Simulation summary

C$_{2}$GaGeV$_{4}$ (P$\bar{6}$m2) / HSE12 (remark: without LO-TO splitting) / top optical phonon 693 cm⁻¹
tetragonal LaVO4 (I41/amd) / vdW-DF-cx (remark: without LO-TO splitting) / top optical phonon 867 cm⁻¹ [experiment: LaVO4 (P21/c): highest zone-centre phonon = 882 cm⁻¹ (single crystal, polarized Raman)]